When Ge3Si2C (Cm, no. 8) (+2% biaxial strain in the (001) plane) is calculated with GFN1-xTB (tight binding), the volume is 19.2 Å^3/atom.

We ran rev-vdW-DF2 on WSn2S6 (C2/m, no. 12) (+2% uniaxial strain along [010], other dimensions held) and found that its DOS within ~0.2 eV of E_F is 0.481 states/eV per atom, its E(ε) − E(0) is 2.408 meV per atom and its axial stress under uniaxial loading (tensile positive) is 1.968 GPa.

When Ni2FeGaN (P4/mmm, no. 123) is calculated with PBEsol, the transverse wave speed c_T in a polycrystalline solid is 3.315 km/s and the elastic Debye temperature θ_D is 506.2 K.

When SrSi2-type barium disilicide (+1.5% biaxial strain in the (001) plane) is calculated with PBEsol, the computed VBM–CBM gap is 0.00 eV. Measurements on unstrained BaSi2 (phase not stated) find a band gap of 1.3 eV (approximate value).

When CoNi2Ga (P4/mmm, no. 123) is calculated with PBEsol, the volume is 11.0 Å^3/atom.

We ran HLE17 on boron phosphide (BP) (P63/mmc, no. 194) and found that its computed VBM–CBM gap is 1.23 eV. As measured, BP (adamantine, F-43m) has a band gap of 2.0 eV (300 K).

When Ti3NiS6 (R-3, no. 148) is calculated with PBEsol+DMFT, the largest long-lived d-shell local moment in the paramagnetic state is 0.314 μ_B, the maximum instantaneous local moment of a d shell is 1.503 μ_B and the quasi-particle mass in units of the bare band mass is 1.454.

We ran LDA on reidite (ZrSiO4) (I41/a) (at 12 GPa) and found that its computed VBM–CBM gap is 4.35 eV. Measurements on ZrSiO4 (I41/amd) at ambient pressure find a band gap of 7.1 eV (estimate from synchrotron-excited luminescence spectra).